At the SevenNet-0+D3(BJ) (machine-learned potential) level, Sr2CaMoO6 (space group C2/m, No. 12) shows a volume per atom of 14.0 Å³/atom. In the lab, Sr2CaMoO6 (P21/c) shows a volume of 13.79 Å³/atom (diffraction).